Calculated properties

fcc Ag(110) on an orthorhombic AlGaN2(100) [wurtzite (11-20)] substrate, coincidence cell 3 by r2SCAN+rVV10 -> shortest interfacial contact distance 2.23 Å, interface dipole potential step ΔV -0.403 eV
4H SiC(0001)B on a monoclinic MnPS3(001) substrate, coincidence cell 2 by r2SCAN+rVV10 -> separation work 0.561 J/m², shortest interfacial contact distance 2.38 Å, interface dipole potential step ΔV 0.821 eV
Pnma GdGaO3(110) on P63/mmc MoS2(0001) by r2SCAN+rVV10 with HSE06 band edges (remark: 4f levels left out) -> VBO (GdGaO3 − MoS2) -2.17 eV, CBO (GdGaO3 − MoS2) 2.21 eV
rhombohedral LaAlO3(10-14) on a rhombohedral SrCN2(01-12) substrate by r2SCAN+rVV10 -> separation work 1.38 J/m², shortest interfacial contact distance 2.34 Å, interface dipole potential step ΔV 1.02 eV
Pm-3m MgAg(110) on Fm-3m SrS(100) by r2SCAN+rVV10 (remark: this method failed a lab check: work of separation) -> separation work 0.577 J/m²
body-centered tetragonal In(101)/zircon-type ZrSiO4(100) Schottky contact by r2SCAN+rVV10 with HSE06 band edges (remark: this method failed a lab check: a barrier's change between two metals on one substrate) -> Schottky barrier Φ_n 1.61 eV, Schottky barrier Φ_p 4.88 eV
cubic ZnSe(110)/cubic MgTe2(110) heterojunction by r2SCAN+rVV10 with HSE06 band edges -> VBO (ZnSe − MgTe2) -0.409 eV, CBO (ZnSe − MgTe2) 0.190 eV
tetragonal SrS2(112) on a spinel ZnCr2O4(110) substrate by r2SCAN+rVV10 -> separation work 1.97 J/m², shortest interfacial contact distance 2.39 Å, interface dipole potential step ΔV -1.02 eV
fluorite-type NiSi2(110)/cubic BaSnO3(100) Schottky contact by r2SCAN+rVV10 with HSE06 band edges (remark: this method failed a lab check: a barrier's change between two metals on one substrate) -> Schottky barrier Φ_n -0.0414 eV, Schottky barrier Φ_p 2.63 eV
tetragonal CuGaSe2(110)/half-Heusler YNiSb(110) heterojunction by r2SCAN+rVV10 with HSE06 band edges -> VBO (CuGaSe2 − YNiSb) -0.588 eV, CBO (CuGaSe2 − YNiSb) 0.375 eV
Mn2Ga5 in P4/mbm by r2SCAN -> mean atomic volume 15 A^3/atom [experiment: volume = 15.19 Å³/atom (293 K, diffraction)]
Fm-3m SrF2(110) on P21/m ZrS3(001), fit 2 by r2SCAN+rVV10 with HSE06 band edges -> VBO (SrF2 − ZrS3) -2.14 eV, CBO (SrF2 − ZrS3) 4.97 eV
junction between Ge0.96875Si0.03125 and Ge0.59375Si0.40625 grown on Si0.375Ge0.625(001) by HSE06 + spin-orbit coupling -> CBO (Ge0.59375Si0.40625 − Ge0.96875Si0.03125) -0.176 eV, VBO (Ge0.96875Si0.03125 − Ge0.59375Si0.40625) 0.378 eV, calculated energy gap of Ge0.96875Si0.03125 0.729 eV, calculated energy gap of Ge0.59375Si0.40625 0.931 eV
trigonal AlPO4(0001)/hexagonal MoTe2(0001) heterojunction by r2SCAN+rVV10 with HSE06 band edges -> VBO (AlPO4 − MoTe2) -3.08 eV, CBO (AlPO4 − MoTe2) 3.55 eV
I41md NbAs(101) on Pm-3m BaSnO3(110), fit 2 by r2SCAN+rVV10 (remark: this method failed a lab check: work of separation) -> separation work 2.55 J/m²
TmNi2RuBe2 in Cmmm, (131) surface, no spin by LDA -> γ_surf 2.5 J/m²